Simulation summary

V₃Si₂C₂N₃ in R3m by PBEsol => magnetization M 0.04 μB per atom
HgSnSeTe in P3m1 by r²SCAN+rVV10 => ΔEf -0.15 eV/atom
RuHf₂Ge in P2₁/m by HISS => DOS near EF (about ±0.2 eV) 0.120 states/eV per atom
Se₃Te₂ in Cc, under biaxial strain of +1.2% in the (001) plane by HSE06+D3(BJ) => calculated energy gap 1.47 eV; vs experiment: Te0.4Se0.6 (alloy, P3121): band gap = 1.25 eV (film, transmittance and reflectance)
C₁₀HgMn₂O₁₀ in P-1, under biaxial strain of +1.5% in the (010) plane by vdW-DF-C09 => calculated energy gap 3.07 eV
FeTaN₄ in P2₁2₁2, fixed FeRuN₄ cell by PBEsol (remark: doubtful: this method may have relaxed the cell to another structure than the given one) => DOS near EF (about ±0.4 eV) 0.621 states/eV per atom
TaHf₄N₄ in I4/m by PET-MAD-S 1.6 (machine-learned potential) => bulk modulus 227 GPa
Sn₂Cu₂Rb₃Cs in Pm by HSE06 => calculated energy gap 0.00 eV
Pd₂Pt₃Fe₄ in C2/m by PBEsol => DOS near EF (about ±0.2 eV) 0.797 states/eV per atom, near-EF spin polarization -50.38 %, maximum spin magnetic moment on a single atom 2.934 μ_B
alpha-Al, [001], [110] shear strain component = +2.25% by PBEsol+D3(BJ) => calculated energy gap 0.00 eV; vs experiment: unstrained Al (Fm-3m): band gap = 0 eV (a metal, no gap)
Ta5Nb3 in P4/mmm by r²SCAN-L => calculated energy gap 0.00 eV
VWO₄ in I4₁md by revTPSS => calculated energy gap 0.00 eV
TiB in I4₁/amd by r2SCAN => DOS near EF (about ±0.2 eV) 0.475 states/eV per atom, arithmetic mean of the Voigt and Reuss shear moduli 202.0 GPa, aggregate Young's modulus Y (VRH) 462.3 GPa, second-order elastic constant C11 475.2 GPa, second-order elastic constant C12 90.63 GPa, second-order elastic constant C13 91.82 GPa; vs experiment: TiB (Pnma): Young's modulus = 467 GPa (whisker)
Pd4Ag5 in C2/m by r2SCAN => shortest bond length from Ag to its first coordination sphere 2.801 Å, largest Ag–ligand distance in the first coordination shell 2.866 Å
Co₂Pt₃Mn in Pmm2 by r2SCAN => mean atomic volume 14.0 A^3/atom
zinc-blende AlSb by r2SCAN => arithmetic mean of the Voigt and Reuss shear moduli 32.36 GPa, aggregate Young's modulus Y (VRH) 81.38 GPa, second-order elastic constant C11 86.16 GPa, second-order elastic constant C12 40.80 GPa, second-order elastic constant C44 41.06 GPa; vs experiment: shear modulus = 32.5 GPa (isotropic average), Young's modulus = 83 GPa (polycrystal, 298 K), C11 = 89.39 GPa (sphalerite, 300 K, ultrasonic wave propagation), C12 = 44.2 GPa (ZnS type, single crystal, adiabatic), C44 = 41.55 GPa (sphalerite, 300 K, ultrasonic wave propagation)
SmKS₂ in R-3m by r2SCAN => magnetization M 1.25 μB per atom
Ta2Co3NiSi4 in C222 by PBEsol+SOC => magnetization M 0.03 μB per atom
HgO in R3m by r2SCAN => mean atomic volume 17.6 A^3/atom; vs experiment: HgO (Imm2): volume = 16.13 Å³/atom (diffraction)
AuPTe in Cm, uniaxial strain ∥ [010]: -1.2% by MGGAC (remark: doubtful) => average vF 6.844 10⁵ m/s
AuScHg in P6₃/mmc by SG4 => mean atomic volume 19.3 A^3/atom
C₆H₁₈BGaO in P2₁/c, pressure: 1 GPa by rVV10 => orientationally averaged effective hole mass (harmonic average) 3.677 m_e
zinc-blende CoN, under biaxial strain of -1% in the (110) plane by r2SCAN => ρ 6.488 g/cc, avg. NN distance rNN 1.818 Å, shortest bond length from N to its first coordination sphere 1.818 Å, largest N–ligand distance in the first coordination shell 1.830 Å, perpendicular strain ε⊥ along the (110) normal 1.391 %
Hf2ZrO in Cc, -0.5% biaxial strain in the (001) plane by r2SCAN => DOS near EF (about ±0.2 eV) 0.303 states/eV per atom, strain-induced change in total energy 0.803 meV per atom, half-trace of the in-plane stress tensor (compression negative) -1.487 GPa
ZnCu₂GeS₃Te in P1, pressure: 4 GPa by PET-OMat-S+D3(BJ) (machine-learned potential) => mean atomic volume 19.1 A^3/atom
In₉Zn₃SrBa₂ in Fmm2 by r2SCAN => mean atomic volume 26.9 A^3/atom
BaAuP in I-4m2 by PBEsol => bulk modulus 67 GPa
IrCoNiSi6 in Imm2 by MACE-MPA-0 (machine-learned potential) (remark: without LO-TO splitting) => ω_max(Γ) 382 cm⁻¹
1T-MoS₂, pressure: 4 GPa by v2-sregTM => DOS near EF (about ±0.2 eV) 0.409 states/eV per atom, average vF 4.043 10⁵ m/s
Al₅InAs₃P₃ in P3m1, uniaxial strain ∥ [11-20]: -0.75% by SevenNet-l3i5 (machine-learned potential) => strain-induced change in total energy 0.360 meV per atom, stress along the uniaxial loading direction (positive for tension) -0.673 GPa
Fe₃Ta₂Zr in P4/mmm, moments aligned ferromagnetically by r²SCAN+SOC => DOS near EF (about ±0.4 eV) 0.668 states/eV per atom, maximum spin magnetic moment on a single atom 1.353 μ_B, maximum absolute site-resolved orbital moment m_orb 0.031 μ_B
InCd₆Sb in I4/mmm by SevenNet-0 (machine-learned potential) => second-order elastic constant C11 37.35 GPa, second-order elastic constant C12 31.05 GPa, second-order elastic constant C13 33.87 GPa, second-order elastic constant C33 70.94 GPa, second-order elastic constant C44 -5.51 GPa